Calculated properties

Compound & Space group & System & Functional & Remark & Highest phonon wavenumber at q = 0 (without LO–TO splitting) [cm-1] & experiment \\
\hline
rhombohedral Ge3Si7 & R3m & - & MACE-MPA-0 (machine-learned potential) & without LO-TO splitting & 416 & Ge3Si7 (alloy, Fd-3m): highest zone-centre phonon = 499 cm⁻¹ (film, Raman) \\
orthorhombic AlGa2N3 & Imm2 & ε_biax = +0.5% in the (001) plane & PET-OMat-S (machine-learned potential) & without LO-TO splitting & 681 & - \\
orthorhombic Pb2HfTiO6 & Pmm2 & - & MACE-MPA-0 (machine-learned potential) & without LO-TO splitting & 690 & - \\
rhombohedral CaZnFe4O8 & R3m & - & SevenNet-0 (machine-learned potential) & without LO-TO splitting & 634 & - \\
cubic MgCr2S4 (magnesium thiochromite) & Fd-3m & - & r²SCAN & without LO-TO splitting & 384 & - \\
TaWB4 & P-6m2 & - & PET-OMat-S (machine-learned potential) & without LO-TO splitting & 896 & - \\
trigonal Al3PAsSb & P3m1 & - & GGA-PBEsol & without LO-TO splitting & 425 & - \\
rhombohedral GaAl3O6 & R3 & ε_biax = -0.75% in the (0001) plane & MACE-MPA-0 (machine-learned potential) & without LO-TO splitting & 719 & - \\
InAs (indium monoarsenide) & - & under uniaxial strain of -0.75% in the [111] direction & PET-OMat-S+D3(BJ) (machine-learned potential) & without LO-TO splitting & 211 & unstrained InAs (F-43m): highest zone-centre phonon = 217 cm⁻¹ (at room temperature, by Raman scattering) \\
orthorhombic HfVNbN3 & Imm2 & - & PET-MAD-S 1.6 (machine-learned potential) & without LO-TO splitting & 590 & - \\
tetragonal Hf2NbTiO8 & P-42m & - & MACE-MPA-0 (machine-learned potential) & without LO-TO splitting & 676 & - \\
MoS2 & - & sheet, -1% uniaxial strain along a shortest lattice vector & GGA-PBE & without LO-TO splitting & 460 & - \\